According to vdW-DF-cx, Ti4InN2S [P-6m2] (+2.4% biaxial strain in the (11-20) plane) has a V/N of 13.5 Å3/atom.
According to r²SCAN, NbTiSrNaO₆ [F4̄3m] has a V/N of 12.1 Å3/atom.
At the r²SCAN level, NiAs-type TiTe shows a mass per unit volume of 6.826 g cm⁻³, an average nearest-neighbor distance of 2.792 angstrom, a lattice parameter along the a axis of 3.706 angstrom, a lattice constant c of 7.177 angstrom and a mean Te-site bond distance (CN = 6) of 2.792 angstrom. Experimentally, it has a = 3.86, c = 6.325 Å (NiAs type).
At the HSE level, PbGe₂Cl₆ [C2/m] shows a computed min. direct gap of 3.648 eV and a hole eff. mass (directional harmonic avg.) of 2.536 m₀.
At the r²SCAN level, CuTePSe [R3m] shows a V/N of 24.2 Å3/atom.
At the vdW-DF-C09 level, CsH [Pm3̄m] (+1% (111) biaxial strain) shows a V/N of 26.3 Å3/atom. As measured, unstrained CsH (Fm-3m) has a volume of 32.40 Å³/atom (diffraction).
At the MS-B86bl level, ZrRu2Sn [Fm-3m] shows a formation energy of -0.66 eV atom⁻¹.
According to OFR2, Pt₂AgCo₃Sb₆ [R3̄] has a mean density of states in a window of roughly ±0.4 eV centred on E_F of 0.598 states/eV per atom.
According to GGA-PBEsol, PdSr₅ [P4/mmm] (remark: without LO-TO splitting) has a highest phonon wavenumber at q = 0 (without LO–TO splitting) of 135 cm^-1.
According to HSE, Mg2GeO4 [I-42d] (+1.5% biaxial strain in the (001) plane) has a strain component in the direction normal to (001) of -1.619 %.
At the rVV10 level, C12H12Br4CuN2 [P-1] (-0.8% biaxial strain in the (100) plane) shows a V/N of 12.2 Å3/atom. In the lab, unstrained C12H12Br4CuN2 (P-1) shows a volume of 12.62 Å³/atom (120 K, diffraction).
According to rev-vdW-DF2, Zn₂SnCuO₄ [Imm2] has a maximum distance from O to its first-shell neighbors of 2.230 angstrom.
At the N12 level, AgVZr₂ [P4/mmm] shows a mean density of states in a window of roughly ±0.2 eV centred on E_F of 1.153 states/eV per atom and an average v_F of 2.737 10⁵ m/s.
According to GGA-PBEsol, Y₂NOCl [P3m1] has a wavenumber of the lowest-lying optical phonon at the Brillouin zone centre (negative if imaginary) of 116.1 cm^-1.
According to r²SCAN, In2Ga3N2Sb3 [R3m] has a mean density of states in a window of roughly ±0.2 eV centred on E_F of 0.179 states/eV per atom.
At the r²SCAN level, Cd₃Au₄Zr₂ [P3̄m1] shows a V/N of 19.4 Å3/atom.
At the GGA-PBEsol level, HAlSeO5 [C2/c] shows a CBM effective mass of 0.54 m₀.
According to SevenNet-l3i5 (machine-learned potential), Al₃Lu₉SO₂ [P3̄m1] (remark: without LO-TO splitting) has a highest phonon wavenumber at q = 0 (without LO–TO splitting) of 350 cm^-1.
According to EV93, B20 MnSi [P2₁3] ([001] axis strained uniaxially by +1.5%) has a mean density of states in a window of roughly ±0.2 eV centred on E_F of 0.528 states/eV per atom, a spin polarization around the Fermi energy of -67.55 % and a maximum spin magnetic moment on a single atom of 1.074 μ_B. Measurements on unstrained MnSi (cubic B20, P213) find an ordered moment of 0.4 μB (for Mn, 0 K).
At the rev-vdW-DF2 level, C₆H₈N₂O₄S [P2₁/m] (remark: doubtful) shows a CBM effective mass of 2.84 m₀.
According to HSE, Rb2LiNF6 [Fm-3m] has a computed min. direct gap of 4.345 eV.
According to r²SCAN-L, In₂BaB₂O₇ [Cmcm] (same cell size and shape as BaGa₂B₂O₇) has a CBM effective mass of 0.45 m₀.
At the DFT-LDA level, zinc blende SiGe ([001] axis strained uniaxially by -2.4%) shows an E(ε) − E(0) of 4.196 meV atom⁻¹ and a tension-positive uniaxial stress of -2.630 GPa.
At the HSE level, VCrRbCl₆ [P3̄1c] (+0.5% (0001) biaxial strain) shows a lattice parameter along the a axis of 6.349 angstrom, a lattice constant c of 14.81 angstrom, a mass per unit volume of 2.576 g cm⁻³, an average nearest-neighbor distance of 2.483 angstrom, a shortest Cl–neighbor distance in the first coordination shell of 2.363 angstrom and a maximum distance from Cl to its first-shell neighbors of 2.494 angstrom.